{"compound": "rocksalt YTe", "method": "r2SCAN+rVV10", "bulk elastic modulus [GPa]": 69, "experimental value": "bulk modulus = 67 GPa (powder, high-pressure energy-dispersive XRD)"}
{"compound": "BaGa2GeS6", "space_group": "P1", "method": "r2SCAN+rVV10", "bulk elastic modulus [GPa]": 40}
{"compound": "HgInPTe", "space_group": "R3m", "method": "r2SCAN+rVV10", "bulk elastic modulus [GPa]": 54}
{"compound": "orthorhombic Y₃Ni₄Ge₄", "space_group": "Immm", "method": "r2SCAN meta-GGA", "bulk elastic modulus [GPa]": 118}
{"compound": "In6Se7", "space_group": "P21/m", "method": "r2SCAN+rVV10", "bulk elastic modulus [GPa]": 42}
{"compound": "tetragonal NaAcS₂", "space_group": "I4₁/amd", "method": "r2SCAN meta-GGA", "bulk elastic modulus [GPa]": 41}
{"compound": "trigonal Sc₂MgCu₃", "space_group": "P-3m1", "method": "r2SCAN meta-GGA", "bulk elastic modulus [GPa]": 89}
{"compound": "rhombohedral InF₃", "space_group": "R-3c", "method": "r2SCAN meta-GGA", "bulk elastic modulus [GPa]": 20}